1. PtCoF<sub>6</sub> (R-3, #148), +1.6% (10-10) biaxial strain: r2SCAN (remark: doubtful: two programs disagree under PBEsol) theoretical electronic band gap 1.37 eV
2. SnGe<sub>8</sub>C (R3m, #160): HISS theoretical electronic band gap 0.00 eV
3. NiPtCo<sub>4</sub> (P6/mmm, #191): r2SCAN+SOC theoretical electronic band gap 0.00 eV
4. K<sub>4</sub>HClBr<sub>2</sub> (P2/m, #10): HSE06 theoretical electronic band gap 4.83 eV
5. ZnPb<sub>3</sub>STe<sub>3</sub> (R3m, #160): r2SCAN0 theoretical electronic band gap 2.19 eV
6. Cu<sub>2</sub>SiS<sub>2</sub>Se (Imm2, #44): DD-RSH-CAM theoretical electronic band gap 1.66 eV
7. HfVSi2O7 (C2): LDA theoretical electronic band gap 0.83 eV
8. Co<sub>2</sub>LaSiGe (I4mm, #107): MS-PBEl theoretical electronic band gap 0.00 eV
9. InPt<sub>3</sub> (Cmmm, #65): r2SCAN theoretical electronic band gap 0.00 eV; vs measured: InPt3 (Cu3Au type, Pm-3m): band gap 0 eV (a metal, no gap)
10. AgAlS2 (P3m1), -3% biaxial strain in the (0001) plane: PBEsol+D3(BJ) theoretical electronic band gap 1.40 eV; vs measured: unstrained AgAlS2 (I-42d): band gap 3.13 eV (single crystal, room-temperature gap)
11. ZnMgHgS<sub>2</sub>Se (Pm, #6): HSE06 theoretical electronic band gap 1.31 eV
12. zinc blende aluminum phosphide (F-43m, #216), -0.8% (111) biaxial strain: TPSS theoretical electronic band gap 1.58 eV; vs measured: unstrained AlP (F-43m): band gap 2.45 eV (300 K)
13. ZnCd<sub>2</sub>CaSe<sub>4</sub> (R3m, #160), under 4 GPa: evGW0@PBEsol theoretical electronic band gap 1.90 eV
14. ordered Ge<sub>0.25</sub>Si<sub>0.75</sub>O<sub>2</sub> (C2/m, #12), keeping the SnSi<sub>3</sub>O<sub>8</sub> lattice: r2SCAN theoretical electronic band gap 3.61 eV
15. GaZnPdRu (F-43m, #216): HSE06 theoretical electronic band gap 0.00 eV
16. SnPb<sub>2</sub>MgS<sub>4</sub> (C2/m, #12), under 3 GPa: DD-r2SCANH theoretical electronic band gap 0.76 eV